DFT results

Ni2PtF8 in C2/m, (001) surface, 12.5 Å film / r2SCAN+rVV10 (remark: not the ground state) / net spin moment: 0.36 μB per atom
tetragonal Ni4Pt in I4/m, No. 87, (110) slab, 4.0-Å-thick slab / LDA / net spin moment: 0.61 μB per atom
cubic AlV4Se8 in F-43m, No. 216, (001) slab, 10.1-Å-thick slab / HSE06 / net spin moment: 0.54 μB per atom
CdNiF4 in Cmmm / PBEsol+U / net spin moment: 0.33 μB per atom
Ru2Co3Ni2 in R3m, (11-20) surface, 5.1 Å film / r2SCAN / net spin moment: 1.35 μB per atom
trigonal Cr2MnO8 in P-3, No. 147, two-dimensional structure, 2-layer / r2SCAN / net spin moment: 0.27 μB per atom
D03 Fe3Ge, (110) slab, 6.0-Å-thick slab / r2SCAN / net spin moment: 1.94 μB per atom
orthorhombic Ni5Mn in Cmmm, No. 65, (010) slab, 10.5-Å-thick slab / HSE06 / net spin moment: 1.37 μB per atom
CoIr4, (0001) thin film, roughly 11 Å in thickness, a {111} face of the cubic parent, outermost iridium substituted with platinum / PBEsol / net spin moment: 0.27 μB per atom
tetragonal TiCeGe in P4/nmm, No. 129, (100) slab, 6.0-Å-thick slab / PBEsol / net spin moment: 0.36 μB per atom
tetragonal AgDySb2 in P4/nmm, No. 129 / r2SCAN / net spin moment: 1.20 μB per atom [experiment: saturation moment per atom = 2.525 μB (in a saturating field, in the basal plane, 2 K, magnetisation)]
monoclinic CuGeO3 in C2/m, No. 12, two-dimensional structure, 1-layer slab / r2SCAN (remark: not the ground state) / net spin moment: 0.20 μB per atom
hexagonal NiCl2 in P63mc, No. 186, two-dimensional structure, 3-layer / r2SCAN+rVV10 / net spin moment: 0.67 μB per atom
Pt, (111) thin film, ~9 Å thick, outermost Pt replaced by Co / r2SCAN / net spin moment: 1.17 μB per atom
hexagonal FeZrSb in P63mc, No. 186, (11-20) slab, 6.5-Å-thick slab / r2SCAN / net spin moment: 0.66 μB per atom
trigonal CoFe2 in P-3m1, No. 164 / r2SCAN / net spin moment: 2.40 μB per atom